Simulation summary

monoclinic AlNi₂Cu₅ in C2/m by vdW-DF3-opt2 => theoretical band gap 0.00 eV
triclinic CsGaBr₆ in P1 by r²SCAN => energy of formation -1.20 eV/atom
monoclinic Ir₆Cu₃AlIn₂ in C2/m by r²SCAN => theoretical band gap 0.00 eV
orthorhombic Pb₃O₄ in Pbam, under 3 GPa by HSE => volume 16.2 Å³/atom; vs observed: Pb3O4 (P42/mbc) at ambient pressure: volume 18.20 Å³/atom (293 K, diffraction)